Calculated properties

formula	space group	case	method	remark	result	experimental value
tetragonal Ba1 Fe1 Gd2 Se5	I4/mcm	-	PBE+U	-	heat of formation -1.76 eV/atom	-
Mo1 Se4 Ta1	-	two-dimensional structure	PBE	-	average DOS within approximately ±0.2 eV of the Fermi level 0.581 states/eV per atom	-
cubic Pt1 Si1 Ti1	F$\bar{4}$3m	-	PBEsol	-	heat of formation -0.97 eV/atom	-
ferroelectric orthorhombic hafnium oxide	-	uniaxial strain ε = -1.6% along [010]	vdW-DF	-	energy relative to the unstrained structure 2.833 meV/atom; stress along the uniaxial loading direction (positive for tension) -4.828 GPa	-
cubic diamond (carbon)	-	-	AM05	-	K$_0$ 436 GPa	bulk modulus = 442 GPa (diamond)
BaCaF4	R-3m	+1.5% biaxial strain in the (11-20) plane, other dimensions held	PBE+D3	-	m$_e$* 0.51 m₀	-
zinc-blende BP	F-43m	-	PBEsol	-	lattice constant a 4.521 Å; density ρ 3.003 g cm⁻³; average nearest-neighbor distance ⟨d$_{NN}$⟩ 1.958 Å; d$_{min}$(B–any atom) 1.958 Å	a = 4.538 Å (zincblende, 298 K), density = 2.94 g/cm³ (zincblende)
cubic Co5 Cu1 Se8	F$\bar{4}$3m	-	PBEsol	-	density ρ 7.044 g cm⁻³; average nearest-neighbor distance ⟨d$_{NN}$⟩ 2.296 Å; lattice constant a 9.773 Å; average Se-site bond length (4 nearest neighbors) 2.334 Å	-
hexagonal Al1 Bi1 O6 Sc2	P$\bar{6}$m2	-	PBEsol	-	V/N 12.8 Å3/atom	-
B2NAs	P-6m2	-	LDA	-	calculated minimum direct energy gap 0.532 eV	-
Ag2PdAl	F-43m	-	r2SCAN	-	V/N 15.8 Å3/atom	-
trigonal nickel chloride	P$\bar{3}$m1	pressure: 3 GPa	rev-vdW-DF2	-	net magnetic moment μ 0.67 μB per atom	-
hexagonal S4 V1 W1	P$\bar{6}$m2	keeping the WMoS$_4$ lattice	r2SCAN	-	calculated E$_{gap}$ 0.00 eV	-
trigonal Al1 In5 Li6	P3m1	pressure: 2.5 GPa	PBE	-	calculated E$_{gap}$ 0.00 eV	-
monoclinic C1 Hf2 N1	Pm	[001], [100] shear strain component = +3.6%	r2SCAN	-	average nearest-neighbor distance ⟨d$_{NN}$⟩ 2.249 Å; minimum first-shell coordination distance d$_{min}$ of C 2.233 Å; d$_{max}$ from C to its first coordination shell 2.356 Å	-
orthorhombic Ag1 F5 V1	Pnma	-	PBE+U	-	V/N 16.2 Å3/atom	-
LiAgCl3	R3c	-	PBE	-	V/N 21.7 Å3/atom	-
rutile niobium dioxide	-	pressure: 4 GPa	PBEsol	-	V/N 11.5 Å3/atom	NbO2 (I41/a) at ambient pressure: volume = 11.71 Å³/atom (diffraction)
monoclinic ordered Al$_{0.75}$In$_{0.25}$N	Cm	uniaxial strain ε = -0.75% along [010]	r2SCAN	-	energy relative to the unstrained structure 0.633 meV/atom; stress along the uniaxial loading direction (positive for tension) -2.179 GPa	-
monoclinic ordered Ge$_{0.5}$Si$_{2.5}$N$_4$	Pm	-	PBEsol	doubtful: it includes the strain energy of another functional's geometry	heat of formation -1.03 eV/atom	-
trigonal ordered Sc$_{0.5}$Ga$_{0.5}$N	P3m1	-	WC	-	calculated E$_{gap}$ 1.97 eV	-
hexagonal ordered Al$_3$Si$_{0.5}$Ge$_{0.5}$	P$\bar{6}$m2	uniaxially strained by +3% along [1$\bar{1}$00], zero transverse strain	PBE	doubtful	energy relative to the unstrained structure 5.178 meV/atom	-
trigonal Ge4 Pb1 Si3	P3m1	-	PET-OMAD-S (machine-learned potential)	-	K$_0$ 64 GPa	-
Ta3NbC4	Pmmm	-	LDA	-	heat of formation -0.72 eV/atom	-